First-principles data

1. Au$_{5}$Ba$_{2}$Ga, (100) surface slab, around 10 Å in thickness, indices relative to the ordered structure's axes, outermost Au exchanged for Ag: HSE calculated band gap 0.00 eV
2. tetragonal RhSn$_{4}$ (I4$_{1}$/acd, no. 142): r²SCAN lattice constant a 6.292 Å, lattice constant c 23.57 Å, density 8.228 g/cm³, mean distance to the nearest neighbour 2.746 Å, shortest distance between two atoms 2.746 Å; vs lab value: c = 22.8 Å (295 K, X-ray diffraction)
3. hexagonal Ga$_{6}$Rh$_{4}$Y (P$\bar{6}$m2, no. 187), palladium on the rhodium site (9-fold site), site fraction 1/12: HSE density of states within about 0.4 eV of the Fermi level 0.300 states/eV per atom
4. orthorhombic CuScSeSrTe$_{2}$(110) surface (Cmcm, no. 63), film 11.9 angstroms in thickness: TM electron affinity 3.85 eV
5. Co2Pt2Ni7 (C2/m): EAM (force field) (remark: without LO-TO splitting) highest zone-center phonon frequency 300 cm-1
6. NbPt$_{3}$, (100) surface slab, around 9 Å in thickness: rMS-RPBEl work function 4.92 eV
7. hexagonal CNTaW (P$\bar{6}$m2, no. 187), neutral tungsten vacancy defect (next to 6 C), calculated in a cell of 32 atoms: v2-sregTM density of states within about 0.4 eV of the Fermi level 0.233 states/eV per atom
8. InGa3AlP5 (Imm2), (100) surface, 5.9 Å film: GGA-PBEsol ionization energy 5.29 eV
9. Mn5Si3-type Si$_{3}$Zr$_{5}$ (P6$_{3}$/mcm, no. 193), lithium on the silicon site, site fraction 1/12: PET-OMat-S (machine-learned potential) substitution energy 3.36 eV
10. orthorhombic Br$_{4}$KPdRb (Pmmm, no. 47), neutral palladium vacancy defect, 28-atom supercell, referenced to the pure elements: AM05 (remark: doubtful: it includes the strain energy of another functional's geometry) formation energy 2.64 eV
11. triclinic Nb$_{4}$Ni$_{2}$S$_{8}$SeTe$_{3}$ (P1, no. 1): GGA-PBEsol (remark: doubtful: it includes the strain energy of another functional's geometry) energy of mixing from NiNb2S4Se2 and NiNb2S4Te2 in the C2/m structure 0.078 meV/atom
12. tetragonal Ir$_{3}$Ru (I4/mmm, no. 139), cobalt on the iridium site (site 2 of 2), site fraction 1/24: rVV10 density of states within about 0.4 eV of the Fermi level 0.934 states/eV per atom, spin polarisation near the Fermi level -0.77 %, net spin moment of the cell 1.478 μB, largest spin moment on one atom 1.056 μB
13. trigonal CHfZr (P3m1, no. 156), neutral hafnium vacancy defect, 27-atom supercell, referenced to the pure elements: r²SCAN formation energy 4.80 eV
14. trigonal AlB$_{4}$Ga$_{3}$N$_{8}$ (P3m1, no. 156), silicon on the boron site (site 2 of 4), 8.33% Si doping: r²SCAN lattice constant a 2.891 Å, lattice constant c 19.17 Å, mean distance from the doped site to its nearest neighbour 1.706 Å, change in volume per atom 2.023 %
15. tetragonal palladium(IV) fluoride (I4$_{1}$md, no. 109), iridium on the palladium site, site fraction 1/8: HSE lattice constant a 6.600 Å, lattice constant c 6.017 Å, mean distance from the doped site to its 6 nearest neighbours 1.939 Å, change in volume per atom 0.152 %
16. 6H-SiC (P63mc), Ni substituting for Si (site 3 of 3), 1 in 24: r2SCAN+rVV10 (remark: doubtful: the moment doesn't fit the electron count, so bands are partly filled on this k-mesh) net spin moment of the cell 1.625 μB, largest spin moment on one atom 0.916 μB
17. monoclinic As$_{4}$CaIn$_{2}$Sr$_{2}$(110) surface (C2/m, no. 12), film 8.1 angstroms in thickness: DFT-LDA electron affinity 4.43 eV
18. triclinic C$_{2}$Ge$_{5}$Si$_{5}$ (P1, no. 1), phosphorus on the silicon site (site 5 of 5), site fraction 1/10: r²SCAN lattice constant a 3.869 Å, lattice constant b 6.281 Å, lattice constant c 9.688 Å, mean distance from the doped site to its 3 nearest neighbours 2.041 Å, change in volume per atom 3.021 %
19. tetragonal Ba$_{2}$MnO$_{4}$ (I4/mmm, no. 139): r²SCAN (remark: not the ground state) volume 14.6 Å³/atom
20. Cr4SnS8 (F-43m), (001) surface, 10.0 Å film: DFT-LDA (remark: doubtful: it includes the strain energy of another functional's geometry) surface energy 0.45 J/m2
21. CsAsH (C2/m), neutral H vacancy, 54-atom cell: r²SCAN net spin moment of the cell 1 μB, largest spin moment on one atom 0.232 μB
22. rhombohedral C$_{2}$TiZr(11$\bar{2}$0) surface (R$\bar{3}$m, no. 166), film 4.8 angstroms in thickness: r²SCAN work function 3.67 eV
23. super-Cmcm indium monoantimonide, phosphorus on the antimony site (6-fold site), site fraction 1/12: GGA-PBEsol (remark: doubtful: the cell, or its vacuum, may be too small for this result) mean distance from the doped site to its 6 nearest neighbours 2.902 Å
24. hexagonal Ag$_{5}$Pt (P$\bar{6}$2m, no. 189): HSE12s calculated band gap 0.00 eV